According to r2SCAN meta-GGA, CoCeGe3 (I4mm) (+1% uniaxial strain along [100]) has a cell length c of 9.665 Å, a density of 7.736 g/cc, a mean nearest-neighbor separation of 2.456 Å, a smallest first-neighbour distance of cerium of 3.100 Å, a maximum first-shell Ce–neighbour separation r_max of 3.476 Å and an average lateral strain of -0.258 %. Measurements on unstrained CoCeGe3 (BaNiSn3 type, I4mm) find c = 9.829 Å.
At the HSE06 hybrid DFT level, Cd3SnSe4 (I-42m) (+2% uniaxial strain along [100]) shows a cell length c of 12.44 Å, a density of 5.120 g/cc, a mean nearest-neighbor separation of 2.700 Å, a smallest first-neighbour distance of tin of 2.896 Å, a maximum first-shell Sn–neighbour separation r_max of 2.896 Å and an average lateral strain of -0.863 %.
At the r²SCAN+D3(BJ) level, LiH2N (P-421m) (remark: doubtful: two programs disagree under rev-vdW-DF2) shows a cell length c of 4.519 Å.
At the r2SCAN meta-GGA level, MoTa2O8 (Cmm2) (remark: doubtful: two programs disagree under PBEsol) shows a cell length c of 3.899 Å.
At the r2SCAN meta-GGA level, Zr2SrCa2O7 (I4/mmm) (remark: doubtful: two programs disagree under PBEsol) shows a cell length c of 20.22 Å.
According to r2SCAN meta-GGA, stishovite (silicon(IV) oxide) (P42/mnm) (-3% uniaxial strain along [100]) has a cell length c of 2.684 Å, a density of 4.327 g/cc, a mean nearest-neighbor separation of 1.763 Å, a smallest first-neighbour distance of oxygen of 1.763 Å, a maximum first-shell O–neighbour separation r_max of 1.791 Å and an average lateral strain of 0.812 %. When unstrained SiO2 (stishovite, P42/mnm) is measured, a = 4.18, c = 2.667 Å and the density is 4.28 g/cm³ (calculated from X-ray cell).
At the r2SCAN meta-GGA level, GaIn5S8 (I-4) (-2% uniaxial strain along [110]) (remark: doubtful: the cell's symmetry or starting geometry may have kept it from a lower structure) shows a cell length c of 7.877 Å, a density of 4.690 g/cc, a mean nearest-neighbor separation of 2.490 Å, a smallest first-neighbour distance of gallium of 2.310 Å, a maximum first-shell Ga–neighbour separation r_max of 2.380 Å and an average lateral strain of -0.319 %.
According to r2SCAN meta-GGA, Al5As2Sb3 (R-3m) (-1% biaxial strain in the (11-20) plane) has a cell length c of 49.31 Å, a density of 5.119 g/cc, a mean nearest-neighbor separation of 2.698 Å, a smallest first-neighbour distance of antimony of 2.808 Å, a maximum first-shell Sb–neighbour separation r_max of 2.892 Å and an out-of-plane strain normal to (11-20) of 0.996 %.
At the r2SCAN meta-GGA level, magnesium carbodiimide (R-3m) (-1% uniaxial strain along [11-20]) shows a cell length c of 14.14 Å, a density of 2.487 g/cc, a mean nearest-neighbor separation of 1.465 Å, a smallest first-neighbour distance of nitrogen of 1.225 Å, a maximum first-shell N–neighbour separation r_max of 1.225 Å and an average lateral strain of 0.195 %. In experiments on unstrained MgCN2 (R-3m), a = 3.273, c = 14.128 Å (powder X-ray diffraction).
According to HSE06 hybrid DFT, SbAsO4 (I41/a) (remark: doubtful: two programs disagree under PBEsol) has a cell length c of 11.49 Å.
According to r2SCAN meta-GGA, HgAu2GeTe4 (I-42m) (+1% uniaxial strain along [100]) has a cell length c of 12.33 Å, a density of 7.703 g/cc, a mean nearest-neighbor separation of 2.701 Å, a smallest first-neighbour distance of tellurium of 2.657 Å, a maximum first-shell Te–neighbour separation r_max of 2.885 Å and an average lateral strain of -0.420 %.
According to r2SCAN meta-GGA, PdAuIn2 (P4/mmm) (at 5 GPa) (remark: doubtful) has a cell length c of 6.594 Å.
According to r2SCAN meta-GGA, V2MoO8 (Cmm2) (-0.75% uniaxial strain along [010]) (remark: doubtful: two programs disagree under PBEsol) has a cell length c of 4.168 Å. Experiment gives V2MoO8 (Cmm2) a = 3.62, b = 19.4, c = 4.13 Å (diffraction, on the paper's own axes).
According to r2SCAN meta-GGA, ZrAl3-type InPd3 (I4/mmm) (-2% biaxial strain in the (100) plane) has a cell length c of 15.00 Å, a density of 11.47 g/cc, a mean nearest-neighbor separation of 2.739 Å, a smallest first-neighbour distance of indium of 2.732 Å, a maximum first-shell In–neighbour separation r_max of 2.897 Å and an out-of-plane strain normal to (100) of 2.432 %.
According to DFT (PBEsol), delafossite silver indium oxide (+2% uniaxial strain along [11-20]) has a cell length c of 18.76 Å, a density of 7.185 g/cc, a mean nearest-neighbor separation of 2.090 Å, a smallest first-neighbour distance of indium of 2.165 Å, a maximum first-shell In–neighbour separation r_max of 2.187 Å and an average lateral strain of -0.516 %. Experimentally, unstrained AgInO2 (3-layer polytype, R-3m) has a = 3.276, c = 18.875 Å (powder X-ray diffraction).
According to r2SCAN meta-GGA, MgCs2I2Cl2 (I4/mmm) (-2.25% uniaxial strain along [100]) has a cell length c of 18.59 Å, a density of 3.923 g/cc, a mean nearest-neighbor separation of 2.975 Å, a smallest first-neighbour distance of chlorine of 2.598 Å, a maximum first-shell Cl–neighbour separation r_max of 2.693 Å and an average lateral strain of 0.787 %.
According to r2SCAN meta-GGA, AlB2-type magnesium diboride (P6/mmm) (-3% uniaxial strain along [11-20]) has a cell length c of 3.527 Å, a density of 2.720 g/cc, a mean nearest-neighbor separation of 1.987 Å, a smallest first-neighbour distance of magnesium of 2.467 Å, a maximum first-shell Mg–neighbour separation r_max of 2.519 Å and an average lateral strain of 0.447 %. Measurements on unstrained MgB2 (AlB2 type, P6/mmm) find a density of 2.62 g/cm³ (powder, directly measured). Measurements on unstrained MgB2 (P6/mmm) find a = 3.074, c = 3.534 Å.
At the r2SCAN meta-GGA level, InCoSc2 (P4/mmm) (-1% biaxial strain in the (100) plane) shows a cell length c of 7.034 Å, a density of 5.809 g/cc, a mean nearest-neighbor separation of 2.835 Å, a smallest first-neighbour distance of scandium of 2.756 Å, a maximum first-shell Sc–neighbour separation r_max of 3.302 Å and an out-of-plane strain normal to (100) of 0.756 %.
At the r2SCAN meta-GGA level, Cs2PoBrCl5 (I4mm) (+3% biaxial strain in the (100) plane) shows a cell length c of 11.01 Å, a density of 3.743 g/cc, a mean nearest-neighbor separation of 2.887 Å, a smallest first-neighbour distance of chlorine of 2.616 Å, a maximum first-shell Cl–neighbour separation r_max of 2.623 Å and an out-of-plane strain normal to (100) of -1.534 %.
According to r2SCAN meta-GGA, Co2YP2 (I4/mmm) (-2.4% biaxial strain in the (100) plane) has a cell length c of 9.123 Å, a density of 6.724 g/cc, a mean nearest-neighbor separation of 2.337 Å, a smallest first-neighbour distance of cobalt of 2.186 Å, a maximum first-shell Co–neighbour separation r_max of 2.233 Å and an out-of-plane strain normal to (100) of 1.306 %.
According to r2SCAN meta-GGA, CoSc4 (I4/m) (+1% biaxial strain in the (100) plane) has a cell length c of 3.255 Å, a density of 3.776 g/cc, a mean nearest-neighbor separation of 2.695 Å, a smallest first-neighbour distance of cobalt of 2.675 Å, a maximum first-shell Co–neighbour separation r_max of 2.725 Å and an out-of-plane strain normal to (100) of -1.482 %.
According to r²SCAN+rVV10, Pb4SnSe4Te (R3m) (remark: doubtful: two programs disagree under rVV10) has a cell length c of 53.48 Å.
At the r2SCAN meta-GGA level, ZnSiAs2 (R3m) (-1% biaxial strain in the (11-20) plane) shows a cell length c of 19.09 Å, a density of 4.692 g/cc, a mean nearest-neighbor separation of 2.345 Å, a smallest first-neighbour distance of silicon of 2.275 Å, a maximum first-shell Si–neighbour separation r_max of 2.485 Å and an out-of-plane strain normal to (11-20) of 0.846 %. Experiment gives unstrained ZnSiAs2 (chalcopyrite, I-42d) a density of 4.7 g/cm³.
According to HSE06 hybrid DFT, caesium hexafluoroosmate(V) (R-3) has a cell length c of 8.267 Å, a density of 4.610 g/cc and a mean nearest-neighbor separation of 2.045 Å. Measurements on it find c = 8.12 Å (powder XRD).